We ran r2SCAN meta-GGA on InZnAu in F-43m and found that its density is 10.02 g/cm³, its mean distance to the nearest neighbour is 2.728 Å, its lattice constant a is 6.301 Å and its mean distance from the Au site to its 8 nearest neighbours is 2.728 Å.

When Rb2NaAuO in P4/mmm (on the lattice of K2NaAuO) is calculated with r²SCANh, the theoretical smallest direct gap is 1.387 eV.

We ran DFT-LDA on CdAg2GeS4 in I-42m (-2% uniaxial deformation along [100]) and found that its theoretical band gap is 0.4 eV. As measured, unstrained CdAg2GeS4 (Pna21) has a band gap of 2.32 eV (UV/vis/NIR diffuse reflectance).

When PdV3Ti2 in R-3m is calculated with GGA-PBEsol, the elastic constant C33 is 318.9 GPa, the elastic constant C44 is 77.99 GPa, the Poisson's ratio (Hill average) is 0.313, the longitudinal speed of sound in a polycrystal is 6.419 km/s, the transverse speed of sound in a polycrystal is 3.347 km/s and the elastic Debye temperature is 456.4 K.